Computed values

crystal  symmetry  system  expt.  theory  remark  computed band gap [eV]
ScSi2TaO8  I-4m2  -  -  HSE  -  5.35
CuCNTe  R3m  -  -  HSE  -  2.41
TiMo3C2Ge2  P3m1  lattice parameters set to Nb3TiC2Ge2 values  -  vdW-DF2  -  0.00
BaZrN2  P4/nmm  -  band gap = 1.97 eV (polycrystal, optical absorption edge)  DD-r²SCANH  -  2.25
PdHf2Te3Se3  R3  -  -  rVV10  doubtful: the gap is so narrow that the bands may be crossed or inverted  0.09
Zn2MgS3  I-4m2  pressurized to 3 GPa  -  LDA  -  2.40
Cu2CaSiS4  I-42m  +1.6% [100] uniaxial strain, lateral dimensions fixed  -  RS-DDH  -  3.15
CaMgZn2In  I-4m2  -  -  HSE  -  0.00
Al4Pt4VTa3  P-43m  -  -  r²SCAN  -  0.47
Al2ZnCu2Se5  Cm  -  -  r²SCANh  -  1.62
AgPbAlTe3  Cm  -  -  PBEsol+U  -  0.71
Y4Sr3O9  R3  -  -  DD-RSH-CAM  -  6.69
Mg2CaH6  P4/mmm  +2.4% (110) biaxial strain  -  TASK  -  4.20
Na2SnO3 (disodium tin trioxide)  C2/c  -  -  DD-RSH-CAM  -  5.92
MgCd2HgSe4  P3m1  -  -  HISS+SOC  -  1.39
MgLi2Br4  Cmmm  +0.75% [100]/[001] shear strain  -  r²SCAN  -  5.41